Simulation summary

At the HSE03 level, a two-dimensional crystal of W2MoS3Se3 (remark: doubtful) shows an IP of 5.61 eV.
According to HSE06@PBE, the (11-20) surface of Pb2SeTe [R-3m] (9.0 Å film) has an IP of 5.12 eV.
At the PBE0@PBE level, the (11-20) surface of SnGeSSe [R3m] (8.0 Å film) shows an IP of 5.44 eV.
At the HSE06@PBE level, the (001) surface of LuAgSe2 [P212121] (6.7 Å film) shows an IP of 6.88 eV.
At the HSEsol level, a two-dimensional crystal of trigonal ordered GaSe0.5S0.5 [P-3m1] (layer count 3) (remark: doubtful) shows an IP of 6.23 eV.
According to GGA-PBE, a (100)-oriented surface of orthorhombic Si2CN4 [Aea2] (5.5 Å thin film) has an IP of 6.41 eV.
Experiment gives the (110) surface of AlSb (F-43m) an ionisation energy of 5.22 eV ((110) face). According to GGA-PBEsol, the (110) surface of AlSb [F-43m] (13.1 Å film) has an IP of 4.86 eV.
According to r2SCAN+rVV10, a two-dimensional crystal of TlGaSSe (remark: doubtful) has an IP of 5.48 eV.
At the PBE+D3 level, a (11-20)-oriented surface of trigonal Al2AsBi [P3m1] (8.6 Å thin film) shows an IP of 4.70 eV.
According to HSE06@PBE, a two-dimensional crystal of orthorhombic ordered Sn0.5Ge0.5Se0.5Te0.5 [Pmc21] (layer count 4) (remark: doubtful) has an IP of 4.51 eV.
Measurements on TiO2 (P42/mnm) find an ionisation energy of 7.67 eV (single crystal, (110) face, UPS work function plus XPS valence-band edge). At the PBE+U level, a (100)-oriented surface of rutile TiO2 [P42/mnm] (6.9 Å thin film) shows an IP of 7.77 eV.
At the GGA-PBE level, a (010) surface slab of Cd2SnO4 (approximately 10 Å thick, with Ge on the outermost Cd sites) shows an IP of 5.93 eV.
According to PBE0@PBE, a (010)-oriented surface of monoclinic ordered In0.25Al0.5Ga0.25As0.75Sb0.25 [Cm] (8.3 Å thin film) has an IP of 5.74 eV.
At the GGA-PBEsol level, a (001)-oriented surface of orthorhombic ordered Si0.5Ge0.5 [Pmma] (H-passivated thin film, t = 22.4 Å) shows an IP of 4.52 eV.
According to r²SCAN, a (100)-oriented surface of monoclinic RbAuI3 [C2/m] (11.7 Å thin film) has an IP of 5.38 eV.
According to GGA-PBE, the (001) surface of rock-salt ScN [Fm-3m] (6.8 Å film) has an IP of 3.51 eV.
According to PBE+D3, a (0001) film of Ge3N4 (about 8 Å thick) has an IP of 5.77 eV.
Measurements on GaTe (C2/m) find an ionisation energy of 4.95 eV. At the PBE+rVV10L level, a two-dimensional crystal of m-GaTe (layer count 2) shows an IP of 4.92 eV.
At the HSE level, the (110) surface of CuAlTe2 [I-42d] (8.5 Å film) shows an IP of 5.61 eV.
At the GGA-PBE level, a (11-20)-oriented surface of rhombohedral YAlO3 [R-3c] (10.6 Å thin film) shows an IP of 6.45 eV.
Experiment gives SnO (P4/nmm) an ionisation energy of 4.65 eV (film, p-type, measured in air, photoelectron spectroscopy in air). According to DFT-LDA, a sheet of SnO [Pmn21] (1 layer) has an IP of 5.67 eV.
At the GGA-PBEsol level, a (11-20)-oriented surface of rhombohedral ordered In0.5Al0.5N [R3m] (5.0 Å thin film) shows an IP of 4.97 eV.
At the rev-vdW-DF2 level, a (100)-oriented surface of tetragonal BiYO2Te [I4mm] (7.8 Å thin film) shows an IP of 4.08 eV.
At the optB86b-vdW level, a two-dimensional crystal of monoclinic ZrSnS4 [P2/m] (layer count 4) shows an IP of 6.60 eV.
At the DFT-LDA level, a (11-20)-oriented surface of trigonal ordered ZnSe0.5Te0.5 [P3m1] (4.1 Å thin film) shows an IP of 5.94 eV.
At the MS2 level, a two-dimensional crystal of rhombohedral Sb2S3 [R-3m] (layer count 2) shows an IP of 5.66 eV.
According to rVV10, a two-dimensional crystal of MoS2 has an IP of 6.05 eV.
According to HSE06@PBE, a two-dimensional crystal of hexagonal ordered InSe0.5S0.5 [P63mc] (layer count 2) (remark: doubtful) has an IP of 6.10 eV.
According to PBE0@PBE, a (010)-oriented surface of orthorhombic Si2N2O [Cmc21] (8.3 Å thin film) has an IP of 7.90 eV.
At the PBE+D3(BJ) level, a two-dimensional crystal of monoclinic NaGeI3 [P21/m] (1 layer thick) shows an IP of 5.98 eV.
Experiment gives InAs (F-43m) an ionisation energy of 5.42 eV. At the r²SCAN level, a (10-10)-oriented surface of wurtzite InAs (11.2 Å thin film) shows an IP of 5.10 eV.
According to rev-vdW-DF2, a two-dimensional crystal of CdCl2-type NiCl2 [R-3m] (layer count 3) has an IP of 6.64 eV.